PBE predicts that NaCsTe (P4/nmm, #129) has a mass density of 3.787 g cm⁻³, an avg. NN distance rNN of 3.449 Å, a lattice parameter a of 5.355 Å, a cell length c of 8.672 Å and an average Te-site bond length (4 nearest neighbors) of 3.193 Å.
PBE+D3(BJ) gives SnSrCa2F8 (P4mm, #99) a mass density of 3.928 g cm⁻³, an avg. NN distance rNN of 2.246 Å, a lattice parameter a of 4.403 Å, a cell length c of 9.564 Å and an average Sr-site bond length (5 nearest neighbors) of 2.332 Å.
PBEsol predicts that TaGaCu4O8 (I-4m2, #119) has a mass density of 6.528 g cm⁻³, an avg. NN distance rNN of 1.879 Å, a lattice parameter a of 5.632 Å and an average Ta-site bond length (4 nearest neighbors) of 1.862 Å.
PBEsol predicts that molybdenum monophosphide (P63/mmc, #194) has a mass density of 7.467 g cm⁻³, an avg. NN distance rNN of 2.440 Å, a lattice parameter a of 3.193 Å, a cell length c of 6.394 Å and an average P-site bond length (6 nearest neighbors) of 2.440 Å. In experiments on MoP (hexagonal, P-6m2), the density is 7.34 g/cm³ (298 K).
PBEsol gives A15 trivanadium silicide (Pm-3n, #223) a mass density of 5.977 g cm⁻³, an avg. NN distance rNN of 2.393 Å, a lattice parameter a of 4.650 Å and an average V-site bond length (14 nearest neighbors) of 2.702 Å. Measurements on V3Si (Pm-3n) find a density of 5.67 g/cm³ (X-ray) and a = 4.712 Å.
r2SCAN predicts that ZnCdSe2 (P3m1, #156) has a mass density of 5.416 g cm⁻³, an avg. NN distance rNN of 2.521 Å, a lattice parameter a of 4.156 Å, a cell length c of 13.77 Å and an average Se-site bond length (4 nearest neighbors) of 2.560 Å.
PBEsol predicts that HfTa3O8 (C2/m) has a mass density of 9.889 g cm⁻³, an avg. NN distance rNN of 2.026 Å, a lattice parameter a of 9.805 Å, a b lattice parameter of 5.965 Å, a cell length c of 4.877 Å and an interaxial angle β in the conventional cell of 90.61 deg.
PBE predicts that Ga2CaSb2 (R-3m, #166) has a mass density of 4.878 g cm⁻³, an avg. NN distance rNN of 2.739 Å, a lattice parameter a of 4.349 Å, a cell length c of 26.38 Å and an average Sb-site bond length (3 nearest neighbors) of 2.738 Å.
PBEsol predicts that ferroselite (iron diselenide) has a mass density of 7.435 g cm⁻³, an avg. NN distance rNN of 2.330 Å, a lattice parameter a of 4.726 Å, a b lattice parameter of 5.694 Å, a cell length c of 3.549 Å and an average Se-site bond length (4 nearest neighbors) of 2.395 Å. In the lab, it shows a density of 7.12 g/cm³ (marcasite, X-ray diffraction) and a = 4.804, b = 5.784, c = 3.586 Å (diffraction, on the paper's own axes).
PBE predicts that Sn7Ge (P-43m, #215) (+1.5% biaxial strain in the (110) plane) has a mass density of 5.234 g cm⁻³, an avg. NN distance rNN of 2.805 Å, a shortest Sn–neighbor distance in the first coordination shell of 2.753 Å, a longest Sn–X distance (X = first-shell neighbor) of 2.896 Å and an ε⊥ (normal to the (110) plane) of -0.926 %.
PBE predicts that Pb5Si3 (P3m1) (at 2 GPa) has a mass density of 8.183 g cm⁻³, an avg. NN distance rNN of 2.780 Å and an average distance from the Pb site to its first coordination shell of 3.306 Å.
PBEsol gives Na2AgScF6 (Fm-3m) a mass density of 3.215 g cm⁻³, an avg. NN distance rNN of 2.241 Å, a lattice parameter a of 8.645 Å and an average Ag-site bond length (6 nearest neighbors) of 2.328 Å.
rev-vdW-DF2 predicts that InBN2 (Pmmn, #59) has a mass density of 5.621 g cm⁻³, an avg. NN distance rNN of 1.621 Å, a lattice parameter a of 2.860 Å, a b lattice parameter of 5.655 Å, a cell length c of 5.612 Å and an average In-site bond length (3 nearest neighbors) of 2.056 Å.
PBEsol gives zinc-blende GaAs (F-43m) (at 3 GPa) a mass density of 5.420 g cm⁻³ and an average Ga-site bond length (4 nearest neighbors) of 2.432 Å. In experiments on GaAs (zincblende, F-43m) at ambient pressure, the density is 5.317 g/cm³.
PBEsol gives Al3GaN4 (P-43m, #215) (-2% biaxial strain in the (001) plane) a mass density of 4.090 g cm⁻³, an avg. NN distance rNN of 1.890 Å, a shortest Al–neighbor distance in the first coordination shell of 1.883 Å, a longest Al–X distance (X = first-shell neighbor) of 1.884 Å and an ε⊥ (normal to the (001) plane) of 2.104 %.
PBE predicts that MoZrC2 (R-3m, #166) has a mass density of 7.592 g cm⁻³, an avg. NN distance rNN of 2.238 Å, a lattice parameter a of 3.193 Å, a cell length c of 15.70 Å and an average Mo-site bond length (6 nearest neighbors) of 2.214 Å.
PBEsol predicts that MoLiSO (R3m, #160) has a mass density of 5.327 g cm⁻³, an avg. NN distance rNN of 2.134 Å, a lattice parameter a of 2.973 Å, a cell length c of 18.44 Å and an average Li-site bond length (3 nearest neighbors) of 1.975 Å.
r2SCAN gives In5N2As3 (C2, #5) a mass density of 6.128 g cm⁻³, an avg. NN distance rNN of 2.324 Å, a lattice parameter a of 12.44 Å, a b lattice parameter of 5.658 Å, a cell length c of 8.855 Å and an interaxial angle β in the conventional cell of 134.0 deg.
PBE gives Pb2ZnPdO6 (R3, #146) a mass density of 8.502 g cm⁻³, an avg. NN distance rNN of 2.093 Å, a lattice parameter a of 5.614 Å, a cell length c of 14.64 Å and an average Pd-site bond length (6 nearest neighbors) of 2.051 Å.
rVV10 predicts that InAuB2C2 (P-3m1) has a mass density of 7.745 g cm⁻³, an avg. NN distance rNN of 2.010 Å, a lattice parameter a of 2.799 Å, a cell length c of 11.30 Å and an average Au-site bond length (6 nearest neighbors) of 2.799 Å.
PBE gives Sn2AuCo2Cu (P-3m1, #164) a mass density of 11.00 g cm⁻³, an avg. NN distance rNN of 2.624 Å, a lattice parameter a of 4.445 Å, a cell length c of 5.430 Å and an average Co-site bond length (11 nearest neighbors) of 2.781 Å.
LDA gives Ag3Hg (Pm-3m, #221) a mass density of 12.78 g cm⁻³, an avg. NN distance rNN of 2.887 Å, a lattice parameter a of 4.083 Å and an average Ag-site bond length (12 nearest neighbors) of 2.887 Å. In experiments on Ag3Hg (luanheite, hexagonal), the density is 12.5 g/cm³.
PBE predicts that RuPtNi2Al4 (R-3m) has a mass density of 8.189 g cm⁻³, an avg. NN distance rNN of 2.540 Å, a lattice parameter a of 4.196 Å, a cell length c of 20.80 Å and an average Pt-site bond length (8 nearest neighbors) of 2.600 Å.
PBEsol gives GaTlSb2 (P4/mmm, #123) a mass density of 8.335 g cm⁻³, an avg. NN distance rNN of 3.213 Å, a lattice parameter a of 4.544 Å, a cell length c of 4.995 Å and an average Sb-site bond length (12 nearest neighbors) of 3.322 Å.
PBE+D3(BJ) predicts that Al2SeS (P-6m2, #187) has a mass density of 3.000 g cm⁻³, an avg. NN distance rNN of 2.381 Å, a lattice parameter a of 3.634 Å, a cell length c of 15.97 Å and an average Al-site bond length (4 nearest neighbors) of 2.428 Å.
PBE gives Ru2CrLi (Fm-3m, #225) (-0.5% biaxial strain in the (001) plane) a mass density of 8.811 g cm⁻³, an avg. NN distance rNN of 2.519 Å, a shortest Cr–neighbor distance in the first coordination shell of 2.519 Å, a longest Cr–X distance (X = first-shell neighbor) of 2.519 Å and an ε⊥ (normal to the (001) plane) of 0.558 %.
PBE gives Hg5CdSe6 (Pm, #6) a mass density of 7.203 g cm⁻³, an avg. NN distance rNN of 2.701 Å, a lattice parameter a of 7.646 Å, a b lattice parameter of 4.427 Å, a cell length c of 10.82 Å and an interaxial angle β in the conventional cell of 90.15 deg.
LDA predicts that SnHg2Se2Te (I4/mmm, #139) has a mass density of 8.977 g cm⁻³, an avg. NN distance rNN of 2.806 Å, a lattice parameter a of 4.170 Å, a cell length c of 17.13 Å and an average Hg-site bond length (6 nearest neighbors) of 2.917 Å.
PBEsol predicts that Al3InN4 (C2/m, #12) has a mass density of 4.728 g cm⁻³, an avg. NN distance rNN of 1.925 Å, a lattice parameter a of 10.64 Å, a b lattice parameter of 3.394 Å, a cell length c of 10.58 Å and an interaxial angle β in the conventional cell of 112.3 deg.
PBE gives inverse spinel triiron tetraoxide (+1.2% biaxial strain in the (001) plane) (remark: not the ground state) a mass density of 4.940 g cm⁻³, an avg. NN distance rNN of 1.974 Å, a shortest Fe–neighbor distance in the first coordination shell of 1.941 Å, a longest Fe–X distance (X = first-shell neighbor) of 2.098 Å and an ε⊥ (normal to the (001) plane) of -1.600 %. Experiment gives unstrained Fe3O4 (inverse spinel, Fd-3m) a density of 5.2 g/cm³.
PBE+D3(BJ) gives TiPtS2Se2 (P2/m) a mass density of 6.531 g cm⁻³, an avg. NN distance rNN of 2.458 Å, a lattice parameter a of 5.659 Å, a b lattice parameter of 3.545 Å, a cell length c of 5.909 Å and an interaxial angle β in the conventional cell of 94.09 deg.
PBEsol gives rock-salt columbium carbide (+0.8% biaxial strain in the (001) plane) a mass density of 7.814 g cm⁻³, an avg. NN distance rNN of 2.218 Å, a shortest Nb–neighbor distance in the first coordination shell of 2.218 Å, a longest Nb–X distance (X = first-shell neighbor) of 2.242 Å and an ε⊥ (normal to the (001) plane) of -0.273 %. Experiment gives unstrained NbC (face-centred cubic, Fm-3m) a density of 7.8 g/cm³.